C2 O6 Sr1 Zn1 (R-3, #148); SOGGA; volume per atom 11.5 Å^3/atom
Al1 Ce2 Rh3 (R-3m, #166); DFT-PBEsol; formation energy per atom -0.82 eV per atom
Ag3 Cr1 Te4 (Ima2, #46); PET-OMat-S (machine-learned potential); volume per atom 28.3 Å^3/atom
Pd1 Pt2 Si2 (P4/mbm, #127); PBEsol+DMFT; highest long-lived on-site d-electron moment in the paramagnetic (PM) phase 0.006 μ_B; largest instantaneous d-shell magnetic moment 0.671 μ_B; mass enhancement m*/m 1.005
Ti3PbO (Pm-3m); DFT-PBEsol; lowest zone-center optical phonon frequency (negative if imaginary) 107.7 1/cm
ordered In0.4Ga0.6As0.4Sb0.6 (R3m, #160); PET-MAD-S 1.6 (machine-learned potential); Voigt–Reuss–Hill shear modulus 26.84 GPa; E_VRH 68.29 GPa; C11 88.46 GPa; C12 30.83 GPa; C13 27.41 GPa; C33 102.0 GPa
NbAg (P4/nmm); hybrid DFT (HSE06); density of electronic states g(E) within roughly 0.2 eV on either side of the Fermi level 0.505 states/eV per atom; ⟨v_F⟩ 6.033 10⁵ m/s
Cu5Ge (R32); WC; density of electronic states g(E) within roughly 0.2 eV on either side of the Fermi level 0.277 states/eV per atom
GaBr2I (P63/mmc); DFT (LDA) (remark: doubtful: it includes the strain energy of another functional's geometry); formation energy per atom -0.49 eV per atom
C3H9ClSn (P2_1/m, #11), at 1 GPa; HSE06+D3; longest H bond length in the first coordination shell 1.087 Å; volume change -9.676 %
barium sulfide (BaS) (P6_3/mmc, #194), +4.5% shear strain between [0001] and [11-20]; hybrid DFT (HSE06); computed band gap 2.86 eV [expt.: unstrained BaS (rock salt, Fm-3m): band gap 3.78 eV (indirect)]
Ge1 O2 Se2 Sr2 (C2/m, #12); DFT-PBEsol; volume per atom 19.7 Å^3/atom
As6 Cu4 N12 O1 (I-43m, #217), at 12 GPa; MS1; highest spin magnetic moment among all atomic sites 0.597 μ_B
ordered TaPdAl0.5In0.5 (P-4m2, #115); r²SCAN+rVV10; formation energy per atom -0.19 eV per atom
alpha-nitrogen (Pa-3, #205), -3.6% uniaxial strain along [110]; rev-vdW-DF2; computed E_g (direct) 7.032 eV [expt.: N2 (Pa-3): optical gap 8.5 eV (film, 6 K, VUV absorption)]
Hf2 N1 O1 Zr6 (Fm-3m, #225), +1% uniaxial strain along [110]; SevenNet-0 (machine-learned potential); volume per atom 18.8 Å^3/atom
Cu2ZnGeTe4 (I-42m), -0.5% biaxial strain in the (110) plane; DFT (r2SCAN); E(ε) − E(0) 0.495 meV/atom; mean in-plane stress σ_∥ (positive = tensile) -0.534 GPa
Na3Mn2SbO6 (C2/m); hybrid DFT (HSE06); cell length a 5.499 Å; unit cell dimension b 9.493 Å; unit-cell parameter c 5.719 Å; calculated density 4.668 g/cm3; mean nearest-neighbour (NN) spacing 2.132 Å; conventional unit cell angle β 109.0 ° [expt.: a = 5.49, b = 9.484, c = 5.711 Å (298 K, powder X-ray diffraction, on the paper's own axes)]
titanium monosilicide (TiSi) (Cmmm, #65); GW (G0W0@PBEsol); computed band gap 0.00 eV [expt.: TiSi (Pnma): band gap 0 eV (metallic, no gap)]
PbFe4As10O22 (P-1), -1% biaxial strain in the (001) plane; r²SCAN+rVV10 (remark: not the ground state); total magnetic moment per atom 0.54 Bohr magnetons per atom
Cu1 Ta2 W5 (Pm, #6); DFT-PBEsol; volume per atom 15.7 Å^3/atom
MgAl10O16 (R3m), +1.6% uniaxial strain along [1-100], other dimensions held; DFT (r2SCAN); computed E_g (direct) 5.509 eV
Na2LiCoH6 (P-3m1); MACE-MPA-0 (machine-learned potential); C44 7.23 GPa; ν_H 0.282; polycrystalline longitudinal elastic wave velocity v_l 5.353 km/s; v_t (polycrystal) 2.951 km/s; elastic-constant Debye temperature T_D 446.6 K
Cu4 Ru1 Zn2 (R3m, #160); PET-OMat-S (machine-learned potential) (remark: without LO-TO splitting); top zone-centre optical mode 246 1/cm